We ran MACE-MPA-0 (machine-learned potential) on Sr$_3$SiO (Imma) and found that its volume is 25.6 Å³ per atom. In experiments on Sr3SiO (Pnma), the volume is 25.54 Å³/atom (diffraction).